How well do first-principles methods describe delafossite PtCoO2?

Lattice constant a
- calculated, DFT (PBEsol): 2.807 Å
- calculated, DFT (PBE): 2.853 Å
- calculated, DFT-LDA: 2.786 Å
- calculated, r2SCAN meta-GGA: 2.823 Å
- expt.: 2.823 Å (delafossite, hexagonal setting, powder XRD)
- expt.: 2.82 Å (delafossite)

Band gap
- calculated, TM: 0.00 eV
- calculated, HSE06 hybrid DFT: 0.00 eV
- calculated, r2SCAN+rVV10+SOC: 0.00 eV
- calculated, r2SCAN+U: 0.00 eV
- calculated, DFT (PBEsol): 0.00 eV
- calculated, rSCAN: 0.00 eV
- calculated, rev-vdW-DF2: 0.00 eV
- calculated, DFT-LDA: 0.00 eV
- calculated, DFT (PBE): 0.00 eV
- calculated, PW91: 0.00 eV
- calculated, MS-B86bl: 0.00 eV
- calculated, PBE+U: 0.00 eV
- calculated, HSE12s: 0.00 eV
- calculated, WC: 0.00 eV
- expt.: 0 eV (delafossite 3R, metallic, no gap)

Lattice constant c
- calculated, DFT (PBEsol): 17.73 Å
- calculated, DFT (PBE): 17.91 Å
- calculated, r2SCAN meta-GGA: 17.8 Å
- calculated, DFT-LDA: 17.61 Å
- expt.: 17.8 Å (delafossite)
- expt.: 17.808 Å (delafossite 3R, 300 K, hexagonal setting, x-ray diffraction)
- expt.: 17.808 Å (delafossite, hexagonal setting, powder XRD)